First-principles data

When WS2 [P63/mmc] (+4.5% uniaxial strain along [1-100]) is calculated with GFN1-xTB (tight binding), the lowest q = 0 optical phonon frequency ν<sub>opt</sub> (minus sign if imaginary) is 21.02 1/cm.
We ran RPBE on WC-type hafnium mononitride and found that its bulk modulus is 229 GPa. Measurements on HfN (rock salt, Fm-3m) find a bulk modulus of 306 GPa.
When rhombohedral Mg<sub>4</sub>Zn<sub>3</sub>O<sub>7</sub> [R3m] ((0001)-plane biaxial strain: +0.5%) is calculated with PBE, the mean atomic volume is 10.0 A^3/atom.
When a sheet of As2Se3 (-0.8% uniaxial strain along a shortest lattice vector) is calculated with LDA, the computed min. direct gap is 1.549 eV.
We ran rSCAN on BaSrHf2O6 [Fm-3m] (remark: doubtful) and found that its hole eff. mass (directional harmonic avg.) is 1.241 mₑ.
When KI [Pm-3m] (+2.4% biaxial strain in the (110) plane, other dimensions held) is calculated with rSCAN, the electron band mass is 0.31 mₑ. When unstrained KI (Fm-3m) is measured, the electron mass is 0.536 m_e (polaron mass, low temperature, cyclotron resonance).
We ran MACE-MPA-0 (machine-learned potential) on YMg2 [P63/mmc] (remark: without LO-TO splitting) and found that its highest-frequency Γ mode without LO–TO splitting is 285 1/cm.
When tetragonal ScYAlN<sub>3</sub> [I4mm] is calculated with PBEsol, the E<sub>f</sub> is -1.56 eV/atom.
When rhombohedral AlBNAs [R3m] ((0001)-plane biaxial strain: -1.5%) is calculated with PBEsol (remark: without LO-TO splitting), the highest-frequency Γ mode without LO–TO splitting is 851 1/cm.
We ran PBEsol on rhombohedral Hf<sub>5</sub>AlSiC<sub>3</sub> [R3m] and found that its unit-cell edge length a is 3.257 angstrom, its unit-cell parameter c is 49.21 angstrom, its crystallographic density D<sub>x</sub> is 10.84 g/cm3, its ⟨d<sub>NN</sub>⟩ is 2.376 angstrom, its shortest bond length from Al to its first coordination sphere is 2.982 angstrom and its distance from Al to its farthest first-shell neighbor is 3.257 angstrom.
We ran SevenNet-0 (machine-learned potential) on monoclinic RuIrCu<sub>4</sub>Al<sub>6</sub> [P2/m] (remark: without LO-TO splitting) and found that its highest-frequency Γ mode without LO–TO splitting is 434 1/cm.
We ran PBEsol on orthorhombic ordered Si<sub>0.75</sub>Ge<sub>0.25</sub>O<sub>2</sub> [Pmmm] (uniaxial [100] strain of +1.5%) and found that its mean atomic volume is 8.3 A^3/atom.
When hexagonal indium monotelluride [P6<sub>3</sub>/mmc] (lattice fixed to that of InSe) is calculated with HSE06, the computed energy band gap is 0.71 eV. When unstrained InTe (tetragonal TlSe-type, I4/mcm) is measured, the band gap is 0.4 eV (77 K, scanning tunnelling spectroscopy).
We ran PBEsol on Pb2TiSnO6 [Amm2] (remark: doubtful) and found that its hole eff. mass (directional harmonic avg.) is 0.616 mₑ.
We ran PBEsol on Fe2PtPdNi4 [Pmmm] and found that its mean atomic volume is 11.9 A^3/atom.
When trigonal InGa<sub>4</sub>AlAs<sub>6</sub> [P3m1] is calculated with PET-MAD-S 1.6 (machine-learned potential), the mean atomic volume is 23.8 A^3/atom.
When W2MoN3 [P-6m2] is calculated with SevenNet-l3i5 (machine-learned potential), the bulk modulus is 377 GPa.
When hexagonal CoCuAl<sub>2</sub> [P-6m2] is calculated with PBEsol (remark: doubtful), the mean Fermi velocity ⟨v<sub>F</sub>⟩ is 4.130 10⁵ m/s.
We ran PET-OMAD-S (machine-learned potential) on GeSi9 [R3m] (+1.6% uniaxial strain along [0001]) and found that its strain energy is 2.423 meV atom⁻¹ and its applied uniaxial stress (σ > 0 for tension) is 2.378 GPa.
When tetragonal TiV<sub>4</sub>Si<sub>3</sub> [I4/mcm] is calculated with rev-vdW-DF2, the computed energy band gap is 0.00 eV.
When orthorhombic In<sub>2</sub>Al<sub>2</sub>P<sub>3</sub>As [Amm2] is calculated with HSE06@PBE, the computed min. direct gap is 2.044 eV.
When monoclinic HfTiV<sub>2</sub>O<sub>8</sub> [P2] is calculated with MACE-MPA-0 (machine-learned potential), the mean atomic volume is 12.3 A^3/atom.
We ran PBE on cubic ScSn<sub>3</sub>Si<sub>4</sub> [Pm-3m] ((001)-plane biaxial strain: +0.75%) and found that its crystallographic density D<sub>x</sub> is 4.723 g/cm3, its ⟨d<sub>NN</sub>⟩ is 2.805 angstrom, its shortest bond length from Sc to its first coordination sphere is 2.805 angstrom, its distance from Sc to its farthest first-shell neighbor is 2.836 angstrom and its strain along the (001) plane normal is -0.360 %.
When trigonal Hg<sub>6</sub>SSe<sub>2</sub>Te<sub>3</sub> [P3m1] (shear strain of +1.8% between the [0001] and [1-100] directions) is calculated with Stillinger-Weber (force field), the strain energy is 0.465 meV atom⁻¹ and the τ<sub>shear</sub> is 0.266 GPa.
We ran PW91 on InAlO3 [R3c] and found that its electron band mass is 0.28 mₑ.
We ran PBE on orthorhombic SnOHCl [Pmm2] and found that its computed min. direct gap is 1.283 eV.
When trigonal MgCdZn<sub>2</sub>Se<sub>4</sub> [P3m1] (lattice fixed to that of MgCdZn<sub>2</sub>S<sub>4</sub>) is calculated with PBE, the hole eff. mass (directional harmonic avg.) is 0.373 mₑ.
When Bi1 Ge1 Sb1 Te4 [R-3m, No. 166] is calculated with LDA, the mean atomic volume is 30.4 A^3/atom.
When Mg6HgTe7 [R3m] is calculated with PET-OMAD-S (machine-learned potential), the lowest q = 0 optical phonon frequency ν<sub>opt</sub> (minus sign if imaginary) is 12.62 1/cm.
When Co2PdNi [Cmmm] is calculated with PBEsol, the mean atomic volume is 11.6 A^3/atom.
When tetragonal GeSn<sub>4</sub>S<sub>2</sub>Te<sub>3</sub> [I4mm] is calculated with r2SCAN, the mean atomic volume is 29.0 A^3/atom.
When ScAlN2 [R3m] is calculated with PBEsol, the mean atomic volume is 12.4 A^3/atom.